crystal	space group	case	observed	method	result
NiGeO$_{3}$	R-3	-	-	HSE06	calculated band-gap energy 4.71 eV
CuMg$_{2}$InS$_{4}$	I-42m	-	-	r²SCAN+rVV10	ΔH$_{f}$ -1.12 eV atom⁻¹
FeAu$_{3}$	P4/mmm	-	FeAu3 (alloy, Fm-3m): ordered moment = 3 μB (for Fe, SQUID magnetometry), saturation moment per atom = 0.725 μB	r2SCAN	largest site-resolved magnetic moment 3.26 Bohr magnetons; magnetic polarization J 0.00 T; abs((N_↑ − N_↓)/(N_↑ + N_↓)) at E$_{F}$ 0.00 %; lowest energy among non-FM spin configurations, referenced to FM -66 meV per magnetic atom
KLi2Sb	Fm-3m	-	-	AFQMC on cohesion (with the RPA's size correction)	auxiliary-field QMC cohesive energy E$_{coh}$ 2.39 eV atom⁻¹; relative correlation contribution to the cohesive energy 48 %
Sr3Ru2O7	I4/mmm	double counting: following, bands: r2scan, kelvin: 600	-	r²SCAN+DMFT at 600 K, paramagnetic	gap in the paramagnetic DMFT spectral function 0.0 eV; largest long-lived local moment along one axis in paramagnetic DMFT 1.16 Bohr magnetons; highest DMFT-calculated instantaneous local moment along the quantization axis 1.81 Bohr magnetons
Sr$_{3}$N$_{2}$	P-3m1	-	-	r2SCAN	B$_{0}$ 20 GPa
alpha-BaHf(PO$_{4}$)$_{2}$	-	-	-	r²SCAN0	magnetic moment 0.00 μ_B/atom
Ca$_{3}$Ir$_{2}$Ge$_{3}$	Cmcm	-	-	r2SCAN	ρ 7.26 g cm⁻³; energy relative to the most stable decomposition products 15 meV atom⁻¹; cohesive energy (E$_{coh}$) 4.75 eV atom⁻¹; electronic DOS g(E$_{F}$) 0.41 per eV per atom
V8MoTc2	C2/m	(110) surface	-	r2SCAN	WF 4.04 eV
CrB-type SrSi	Cmcm	-	-	r2SCAN	shear modulus G 34 GPa; Young's modulus E 81 GPa
Fe7Ge	R-3m	-	-	r2SCAN	ρ 8.11 g cm⁻³; energy relative to the most stable decomposition products 5 meV atom⁻¹; cohesive energy (E$_{coh}$) 4.62 eV atom⁻¹; electronic DOS g(E$_{F}$) 0.43 per eV per atom
DyAg2Al2	P4/nmm	-	-	r2SCAN	shear modulus G 31 GPa; Young's modulus E 83 GPa